DFT results

Ag2ZnSiS4 (I-4) (-4.5% biaxial strain in the (001) plane) was studied in SevenNet-l3i5 (machine-learned potential), where its energy relative to the unstrained cell equals 17.57 meV/atom and its mean in-plane stress, positive in tension equals -3.001 GPa.

CaNO2Ta (P4mm) was studied in r²SCAN (remark: doubtful), where its hole mass (harmonic mean over directions) equals 0.753 m_e.

Experimentally, unstrained Fe3Ga (Pm-3m) has a volume of 12.45 Å³/atom (diffraction). D019 Fe3Ga ((0001) plane strained biaxially by -3%) was studied in CHGNet 0.3.0 (machine-learned potential), where its volume equals 12 Å³ per atom.

Within r²SCAN, La4Sn3 (R-3) is found to have a density of 6.328 g/cm³, a mean distance to the nearest neighbour of 3.247 Å, a lattice constant a of 14.05 Å, a lattice constant c of 8.398 Å and a mean distance from the Sn site to its 14 nearest neighbours of 3.911 Å.

L12 Co3Ti (Pm-3m) (ε_[111] = +1.5%, uniaxial) was studied in PBEsol, where its calculated band gap equals 0.0 eV.

CoPd2Ni9 (I4/mmm) (I4/mmm order with 67% unlike pairs) was studied in MACE-MPA-0 (machine-learned potential), where its shear modulus (Hill average) equals 92.49 GPa, its Young's modulus (Hill average) equals 240.9 GPa, its highest zone-centre vibration of the computed cell equals 279.3 cm⁻¹, its energy relative to the P4/mmm order equals 12.76 meV/atom, its Poisson's ratio (Hill average) equals 0.302 and its longitudinal speed of sound in a polycrystal equals 5.887 km/s.

Within PBEsol, NbPtTa (Fmmm) is found to have a density of states within about 0.2 eV of the Fermi level of 0.841 states/eV per atom, a shear modulus (Hill average) of 100.5 GPa, a Young's modulus (Hill average) of 264.6 GPa, a Poisson's ratio (Hill average) of 0.317, a longitudinal speed of sound in a polycrystal of 5.000 km/s and a transverse speed of sound in a polycrystal of 2.589 km/s.

Within rigid-ion Morse (force field), CoMg2O3 (Immm) (remark: not the ground state) is found to have an elastic Debye temperature of 729.0 K.

Na3PSe4 (Pmn2_1) was studied in PBEsol+D3(BJ), where its calculated band gap equals 1.9 eV.

TaW3S7Te (P3m1) was studied in rVV10, where its calculated band gap equals 0.0 eV.

C24F16N2 (P2_1/c) was studied in SevenNet-l3i5+D3(BJ) (machine-learned potential), where its volume equals 12 Å³ per atom.

Within MACE-MPA-0 (machine-learned potential), Ti5W (P6/mmm) is found to have a volume of 16 Å³ per atom.

Within HISS, Co3V (P6_3/mmc) ((10-10) biaxial strain, ε∥ = -3%, ε⊥ = 0) is found to have a calculated band gap of 0.0 eV.

Within LAK, W3Mo3Pt2 (P-4m2) (+2.4% biaxial strain in the (001) plane) is found to have a density of states within about 0.2 eV of the Fermi level of 0.766 states/eV per atom.

VMo2Se2Te4 (P3m1) (on the lattice of HfMo2Se2Te4) was studied in PBEsol, where its density of states within about 0.2 eV of the Fermi level equals 0.220 states/eV per atom, its spin polarisation near the Fermi level equals 45.03 % and its largest spin moment on one atom equals 1.664 μB.

Al3Ga5Se5Te3 (P3m1) was studied in evGW0@r²SCAN, where its calculated smallest direct gap equals 1.750 eV.

Within PET-OMat-S (machine-learned potential), Ti3Ga (I4/mmm) (+2% biaxial strain in the (001) plane) is found to have an energy relative to the unstrained cell of 6.504 meV/atom and a mean in-plane stress, positive in tension of 3.148 GPa.

Ga2TaSbO8 (Cmmm) (at 12 GPa) was studied in BLYP, where its calculated band gap equals 1.7 eV.

Within mBJ, AlGa3O8Zn2 (R-3m) (sheared by +3.6% between the [1-100] and [0001] axes) is found to have a mean electron mass of 0.36 electron masses.

AlCo4Mn3 (Cmmm) was studied in r²SCAN, where its density of states within about 0.2 eV of the Fermi level equals 0.571 states/eV per atom, its spin polarisation near the Fermi level equals 74.72 % and its largest spin moment on one atom equals 2.965 μB.

VWS3Se (P3m1) was studied in r²SCAN+D3(BJ), where its density equals 6.199 g/cm³, its mean distance to the nearest neighbour equals 2.402 Å, its lattice constant a equals 3.204 Å, its lattice constant c equals 24.70 Å and its mean distance from the V site to its 6 nearest neighbours equals 2.362 Å.

Within PBEsol, Cd2Cu2MgO5 (Cm) (remark: not the ground state) is found to have a net moment of 0.2 μB per atom.

Within r²SCAN, PbSn2Te4Zn (P4mm) (under an applied pressure of 6 GPa) is found to have a volume of 28 Å³ per atom.

Cu4ScYZr6 (I4mm) was studied in r²SCAN-L, where its density of states within about 0.4 eV of the Fermi level equals 0.929 states/eV per atom.

Within r²SCAN, Ca3Ga4Si2 (C2/m) (ε_[100] = +2%, uniaxial) is found to have a lattice constant a of 11.63 Å, a lattice constant b of 4.142 Å, a lattice constant c of 8.385 Å, a density of 3.777 g/cm³, a mean distance to the nearest neighbour of 2.658 Å and a shortest distance from Ga to its first shell of neighbours of 2.391 Å.

BiCs2I6In (Fm-3m) ((111) plane strained biaxially by -3%) was studied in evGW0@PBEsol, where its calculated smallest direct gap equals 1.035 eV.

Within PBE0, Al2SSe2 (I41md) is found to have a calculated smallest direct gap of 4.286 eV.

Within HSE06, CN3Nb4 (Cmmm) is found to have a calculated band gap of 0.0 eV.

WFe3 (P4/mmm) was studied in r²SCAN, where its volume equals 13 Å³ per atom.

Within GFN1-xTB (tight binding), GeSiSn (P-3m1) is found to have a volume of 26 Å³ per atom.

PbNi2Br6 (P-31m) was studied in HSE06, where its calculated band gap equals 2.7 eV.

Within PBEsol, Cd2Hf3O8 (C2/m) (remark: doubtful) is found to have a hole mass (harmonic mean over directions) of 1.643 m_e.